beta-As2Te3 in R-3m, No. 166, under uniaxial strain of +2.4% in the [0001] direction by LDA → elastic strain energy 1.780 meV/atom, stress along the uniaxial loading direction (positive for tension) 0.928 GPa
PbI2, two-dimensional crystal, isotropic in-plane strain of +0.5% by HSE06@PBE → VBM depth below vacuum 6.90 eV
FeRu3Al12 in Amm2, No. 38, -0.75% equibiaxial strain in (001) by HSE06 → calculated lowest direct bandgap 1.152 eV
Y4ZrN5 in I4/m, No. 87 by r2SCAN → lattice parameter a 7.619 angstrom, lattice constant c 4.822 angstrom, calculated density 6.133 g/cm^3, avg. NN distance rNN 2.354 angstrom
ordered VCoSi0.25Ge0.75 in P-43m, No. 215 by PET-OMat-S (machine-learned potential) → mean atomic volume 13.8 Å^3/atom
IrTe6Br3 in R-3c, +1.5% uniaxial strain along [0001] by r2SCAN+rVV10 → lattice parameter a 14.73 angstrom, lattice constant c 9.992 angstrom, calculated density 6.352 g/cm^3, avg. NN distance rNN 2.759 angstrom, shortest Ir–X distance (X in the first shell) 2.682 angstrom, longest center-to-vertex distance in the Ir coordination polyhedron 2.682 angstrom; vs expt.: unstrained IrTe6Br3 (R-3c): a = 14.624, c = 9.848 Å (X-ray cell quoted from ICSD 423673)
UCoSn5 in P4/mmm, No. 123 by HSEsol → density of states within about 0.2 eV of the Fermi energy 0.436 states/eV per atom, electron spin polarization in an energy window around EF 27.19 %, largest atomic spin magnetic moment 2.178 Bohr magnetons
chalcopyrite CdGeAs2 in I-42d, No. 122 by r2SCAN → bulk modulus B 61 GPa; vs expt.: bulk modulus = 69.7 GPa